Task: estimate the DFT-r2SCAN result for Ga2TaAsO8 (Cmmm) (remark: without LO-TO splitting).
Answer: maximum zone-center phonon frequency (no LO-TO splitting) 877 cm-1

Q: What does DFT-r2SCAN give for Na$_2$CdSiSe$_2$Te$_2$ (C2, No. 5) (at the lattice parameters of Ag$_2$CdSiSe$_2$Te$_2$) (remark: without LO-TO splitting)?
A: The maximum zone-center phonon frequency (no LO-TO splitting) is 439 cm-1.

Task: estimate the DFT-PBEsol result for CsPN$_2$ (Fd$\bar{3}$m, No. 227) (remark: without LO-TO splitting).
Answer: maximum zone-center phonon frequency (no LO-TO splitting) 1185 cm-1

Q: What does HISS give for TiSi2S6 (P-31m) (remark: without LO-TO splitting)?
A: The maximum zone-center phonon frequency (no LO-TO splitting) is 437 cm-1.

Q: What does DFT-PBEsol give for Mg2Cd3S5 (Imm2) (-1% biaxial strain in the (100) plane) (remark: without LO-TO splitting)?
A: The maximum zone-center phonon frequency (no LO-TO splitting) is 356 cm-1.

Q: What does PET-OMAD-S (machine-learned potential) give for Y$_2$HfTi$_3$Ir$_4$ (C222, No. 21) (ε_[100] = +1.6%, uniaxial) (remark: without LO-TO splitting)?
A: The maximum zone-center phonon frequency (no LO-TO splitting) is 318 cm-1.

Task: estimate the MACE-MPA-0 (machine-learned potential) result for Rb$_2$KTlBr$_4$ (P2/m, No. 10) (at the lattice parameters of Rb$_2$KTlI$_4$) (remark: without LO-TO splitting).
Answer: maximum zone-center phonon frequency (no LO-TO splitting) 89 cm-1

Task: estimate the HISS result for MgPt$_2$In (Pmm2, No. 25) (remark: without LO-TO splitting).
Answer: maximum zone-center phonon frequency (no LO-TO splitting) 247 cm-1

Task: estimate the DFT-r2SCAN result for Ta$_2$Tl (I4/mmm, No. 139) (remark: without LO-TO splitting).
Answer: maximum zone-center phonon frequency (no LO-TO splitting) 155 cm-1

When GeSb2Te4 (alloy, R-3m) is measured, the highest zone-centre phonon is 172.5 cm⁻¹ (film, Raman scattering at 633 nm).
Q: What does rVV10 give for GeSb2Te4 (R3m) (+2% biaxial strain in the (0001) plane) (remark: without LO-TO splitting)?
A: The maximum zone-center phonon frequency (no LO-TO splitting) is 163 cm-1.

Q: What does DFT-PBEsol give for SrCaAg$_2$Zn$_2$Si$_4$ (C222, No. 21) (remark: without LO-TO splitting)?
A: The maximum zone-center phonon frequency (no LO-TO splitting) is 429 cm-1.

Task: estimate the DFT-HSE06 result for YCrF6 (R-3) (remark: without LO-TO splitting).
Answer: maximum zone-center phonon frequency (no LO-TO splitting) 649 cm-1